DFT results

PBEsol predicts that indium at the silicon position in monoclinic Ag$_2$HgSiS$_3$Se (space group Cm) (substitution level 1/4) has a computed largest E$_g$ near the Fermi energy of 0.347 eV and a computed ε(lowest unoccupied) − ε(highest occupied) of 0.000 eV. r²SCANh predicts that ruthenium at the tantalum position in orthorhombic Ta$_2$O$_5$ (tantalum oxide) (space group Cmmm) (substitution level 1/8) has a computed largest E$_g$ near the Fermi energy of 1.847 eV, a computed ε(lowest unoccupied) − ε(highest occupied) of 1.847 eV and a net spin magnetic moment per cell of 3 Bohr magnetons. Measurements on undoped Ta2O5 (phase not stated) find a band gap of 4.0 eV (approximate). HSE06 predicts that a neutral yttrium-on-gallium antisite defect (site 2 of 2) in rhombohedral YSc$_2$GaN$_4$ (yttrium scandium gallium nitride) (space group R3m) (supercell of 48 atoms) has a computed largest E$_g$ near the Fermi energy of 1.238 eV and a computed ε(lowest unoccupied) − ε(highest occupied) of 1.238 eV. HSE06 gives ruthenium at the silicon position (site 1 of 2) in kyanite (Al$_2$SiO$_5$) (substitution level 1/4) (remark: doubtful) a computed largest E$_g$ near the Fermi energy of 2.857 eV. Measurements on undoped Al2SiO5 (kyanite, P-1) find a band gap of 9.4 eV (300 K, normal-incidence specular reflectance). HSE06 predicts that barium at the hafnium position in scheelite-type HfGeO$_4$ (substitution level 1/4) has a computed largest E$_g$ near the Fermi energy of 4.300 eV, a computed ε(lowest unoccupied) − ε(highest occupied) of 0.223 eV, a net spin magnetic moment per cell of 2 Bohr magnetons and a largest on-site spin moment of 0.345 Bohr magnetons. optB86b-vdW+U gives Ba2MnS3 (space group Pnma) (remark: not the ground state) a computed largest E$_g$ near the Fermi energy of 1.734 eV and a computed ε(lowest unoccupied) − ε(highest occupied) of 1.734 eV. TM gives Si substituting for Ge (site 1 of 2) in YGe2NbO8 (space group I-4m2) (1 in 8) a computed largest E$_g$ near the Fermi energy of 2.943 eV and a computed ε(lowest unoccupied) − ε(highest occupied) of 2.943 eV. B3LYP predicts that a neutral hafnium vacancy in orthorhombic HfSe$_5$ (hafnium selenide) (space group Cmcm) (supercell of 36 atoms) (remark: doubtful: the moment doesn't fit the electron count, so bands are partly filled on this k-mesh) has a computed largest E$_g$ near the Fermi energy of 0.428 eV, a computed ε(lowest unoccupied) − ε(highest occupied) of 0.000 eV, a net spin magnetic moment per cell of 1 Bohr magnetons and a largest on-site spin moment of 0.194 Bohr magnetons. r²SCAN gives orthorhombic Sr$_4$HfCoO$_8$ (strontium hafnium cobalt oxide) (space group Cmmm) (remark: doubtful) a computed largest E$_g$ near the Fermi energy of 0.656 eV and a computed ε(lowest unoccupied) − ε(highest occupied) of 0.656 eV. HSE06 predicts that hexagonal YTlSSe (space group P6$_3$mc) has a computed largest E$_g$ near the Fermi energy of 1.927 eV and a computed ε(lowest unoccupied) − ε(highest occupied) of 1.927 eV. r²SCAN+rVV10 predicts that trirutile Ta$_2$VO$_6$ (remark: not the ground state) has a computed largest E$_g$ near the Fermi energy of 0.302 eV and a computed ε(lowest unoccupied) − ε(highest occupied) of 0.302 eV. HSE06 predicts that selenium at the oxygen position (6-fold site) in tetragonal BaLa$_2$PdO$_5$ (barium lanthanum palladium oxide) (space group P4/mbm) (substitution level 1/20) has a computed largest E$_g$ near the Fermi energy of 3.648 eV and a computed ε(lowest unoccupied) − ε(highest occupied) of 3.648 eV. LC-ωPBE gives gallium at the lead position in orthorhombic PbZrO$_3$ (lead zirconium oxide) (space group Imma) (substitution level 1/8) (remark: doubtful) a computed largest E$_g$ near the Fermi energy of 6.795 eV. HSE06 predicts that a neutral interstitial copper atom in melilite-type K$_2$CoV$_2$O$_7$ (supercell of 24 atoms) (remark: doubtful) has a computed largest E$_g$ near the Fermi energy of 1.949 eV. PBEsol gives N substituting for O (site 4 of 4) in TiSi3O8 (space group P2/m) (6.25% N) a computed largest E$_g$ near the Fermi energy of 0.406 eV and a computed ε(lowest unoccupied) − ε(highest occupied) of 0.406 eV. r²SCAN predicts that tin at the bismuth position in orthorhombic Ca$_4$NBiSe (space group Cmcm) (substitution level 1/4) (remark: doubtful: the moment doesn't fit the electron count, so bands are partly filled on this k-mesh) has a computed largest E$_g$ near the Fermi energy of 0.640 eV and a computed ε(lowest unoccupied) − ε(highest occupied) of 0.000 eV. r²SCAN gives a neutral oxygen vacancy in trigonal BaOsTeO$_6$ (space group P312) (supercell of 27 atoms) a computed largest E$_g$ near the Fermi energy of 0.422 eV and a computed ε(lowest unoccupied) − ε(highest occupied) of 0.236 eV. HSE06 predicts that indium at the cadmium position (site 3 of 3) in trigonal ordered Cd$_{0.5}$Hg$_{0.5}$Te (space group P3m1) (substitution level 1/9) has a computed largest E$_g$ near the Fermi energy of 0.354 eV and a computed ε(lowest unoccupied) − ε(highest occupied) of 0.000 eV. HISS predicts that monoclinic BaHf$_2$O$_5$ (barium hafnium oxide) (space group C2/m) has a computed largest E$_g$ near the Fermi energy of 5.976 eV and a computed ε(lowest unoccupied) − ε(highest occupied) of 5.976 eV. HSE06 gives Sr substituting for La in Ba2LaTaO6 (space group R-3) (1 in 4) a computed largest E$_g$ near the Fermi energy of 4.939 eV, a computed ε(lowest unoccupied) − ε(highest occupied) of 0.000 eV, a net spin magnetic moment per cell of 1 Bohr magnetons and a largest on-site spin moment of 0.081 Bohr magnetons. PBEsol predicts that a neutral phosphorus vacancy (4-fold site) in trigonal SrMg$_5$P$_4$ (strontium magnesium phosphide) (space group P$\bar{3}$m1) (supercell of 40 atoms) (remark: doubtful: the k-mesh, or the interpolation on it, may be too coarse) has a computed largest E$_g$ near the Fermi energy of 0.878 eV and a computed ε(lowest unoccupied) − ε(highest occupied) of 0.000 eV. HISS predicts that a neutral hydrogen vacancy in rhombohedral RbInBiH (rubidium indium bismuth hydride) (space group R3m) (supercell of 32 atoms) has a computed largest E$_g$ near the Fermi energy of 0.259 eV, a computed ε(lowest unoccupied) − ε(highest occupied) of 0.259 eV, a net spin magnetic moment per cell of 1 Bohr magnetons and a largest on-site spin moment of 0.170 Bohr magnetons. HSE06+D3(BJ) predicts that iridium at the gallium position in rhombohedral GaS (gallium sulfide) (space group R$\bar{3}$m) (substitution level 1/14) has a computed largest E$_g$ near the Fermi energy of 1.447 eV, a computed ε(lowest unoccupied) − ε(highest occupied) of 1.447 eV, a net spin magnetic moment per cell of 2 Bohr magnetons and a largest on-site spin moment of 0.948 Bohr magnetons. In the lab, GaS (3-layer polytype, R-3m) shows a band gap of 2.55 eV (film, room-temperature photoluminescence). GW (G0W0 from r²SCAN) predicts that tetragonal SnS$_2$ (tin sulfide) (space group I$\bar{4}$2d) has a computed largest E$_g$ near the Fermi energy of 3.277 eV and a computed ε(lowest unoccupied) − ε(highest occupied) of 3.277 eV. In experiments on SnS2 (P-3m1), the band gap is 2.17 eV. HSE06 predicts that aluminum at the lead position in monoclinic Sr$_2$CaPbS$_4$ (strontium calcium lead sulfide) (space group P2/m) (doped with 16.7% aluminum) has a computed largest E$_g$ near the Fermi energy of 1.680 eV, a computed ε(lowest unoccupied) − ε(highest occupied) of 0.824 eV, a net spin magnetic moment per cell of 1 Bohr magnetons and a largest on-site spin moment of 0.414 Bohr magnetons. CAM-B3LYP gives iodine at the chlorine position (2-fold site) in monoclinic WCl$_3$Br (space group C2/m) (doped with 16.7% iodine) (remark: doubtful) a computed largest E$_g$ near the Fermi energy of 3.794 eV. HISS+SOC gives a neutral tellurium-on-sulfur antisite defect (site 1 of 2) in a sheet of In$_4$S$_2$Se$_3$Te (supercell of 20 atoms) a computed largest E$_g$ near the Fermi energy of 0.941 eV and a computed ε(lowest unoccupied) − ε(highest occupied) of 0.941 eV. r²SCAN gives Ga substituting for Zr (4-fold site) in Zr3GeO8 (space group I-42m) (1 in 12) a computed largest E$_g$ near the Fermi energy of 4.555 eV and a computed ε(lowest unoccupied) − ε(highest occupied) of 0.000 eV. HISS gives a neutral Bi vacancy (next to 3 I, 2 S and 1 Te) in a sheet of Bi2STeI2 (36-atom cell) a computed largest E$_g$ near the Fermi energy of 1.379 eV, a computed ε(lowest unoccupied) − ε(highest occupied) of 1.379 eV, a net spin magnetic moment per cell of 1 Bohr magnetons and a largest on-site spin moment of 0.360 Bohr magnetons. HSE06 gives Bi substituting for Ge (next to 3 Se and 3 Te) in Sn2Ge2SeTe3 (space group R3m) (1 in 8) a computed largest E$_g$ near the Fermi energy of 0.407 eV and a computed ε(lowest unoccupied) − ε(highest occupied) of 0.000 eV. HSE06 predicts that Bi substituting for P in zinc-blende GaP (space group F-43m) (1 in 16) has a computed largest E$_g$ near the Fermi energy of 1.821 eV and a computed ε(lowest unoccupied) − ε(highest occupied) of 1.821 eV. When GaP (F-43m) is measured, the band gap is 2.3 eV (p-type). HSE06 gives Mg2C3 (space group Pnnm) a computed largest E$_g$ near the Fermi energy of 2.450 eV and a computed ε(lowest unoccupied) − ε(highest occupied) of 2.450 eV.